Calculated properties

Pt2OsFe2Mn (P4/mmm, tetragonal) by DFT-PBE => volume 13.8 Å³ per atom
GaMn2C MAX phase by DFT-r2SCAN => volume 11.3 Å³ per atom
PbTlPt3Na (P6_3/mmc, hexagonal) by r2SCAN+rVV10 => volume 21.5 Å³ per atom
FeNiLa2O6 (C2/m, monoclinic) by r2SCAN+U => volume 11.8 Å³ per atom
Co4MnSc (Cmmm, orthorhombic) by DFT-r2SCAN => volume 13.6 Å³ per atom
Ti4C3N (Pm-3m, cubic) by DFT-r2SCAN => volume 9.9 Å³ per atom
MgMoF6 (R-3) by r2SCAN+U => volume 13.3 Å³ per atom
double perovskite SnMgLa2O6 by DFT-PBE => volume 13.4 Å³ per atom
NiSiSe (Pca2_1, orthorhombic) by r2SCAN+rVV10 => volume 15.2 Å³ per atom
RbCsO (R-3m, rhombohedral) by vdW-DF3-opt2 => volume 29.6 Å³ per atom
La2SeS2 (Pnma, orthorhombic) by r2SCAN+D4 => volume 25.9 Å³ per atom
Al2CuNi (Fm-3m, cubic) by DFT-r2SCAN => volume 12.2 Å³ per atom
Ni2Gd (Fd-3m, cubic) by DFT-r2SCAN => volume 15.2 Å³ per atom
Cu5Ba3O10 (P-1, triclinic) by DFT-r2SCAN => volume 15.4 Å³ per atom
AgRbO2 (Pmmm, orthorhombic) by r2SCAN+rVV10 => volume 16.8 Å³ per atom
Mn3Ta3C (P-31m, trigonal) by DFT-r2SCAN => volume 15.5 Å³ per atom
In2MgTe4 (I-42m, tetragonal) by DFT-HSE06 => volume 35.9 Å³ per atom
Re2Ta3GeSi2 (Cmcm, orthorhombic) by DFT-r2SCAN => volume 15.6 Å³ per atom
orthorhombic CaH2 by r2SCANh => volume 11.8 Å³ per atom; vs experiment: volume 12.25 Å³/atom (150 K, diffraction)
PbK9 (R-3, rhombohedral) by DFT-r2SCAN => volume 68.7 Å³ per atom
Cu2BaO2 (I4_1/amd, tetragonal) by DFT-r2SCAN => volume 16.5 Å³ per atom; vs experiment: volume 16.48 Å³/atom (diffraction)
ZrBr (R-3m, rhombohedral) by r2SCAN+rVV10 => volume 25.1 Å³ per atom; vs experiment: volume 24.86 Å³/atom (diffraction)
W2CeBaN6 (Amm2, orthorhombic) by DFT-r2SCAN => volume 14.1 Å³ per atom
Sn2Hf5Se12 (R-3m, rhombohedral) by r2SCAN+rVV10 => volume 26.5 Å³ per atom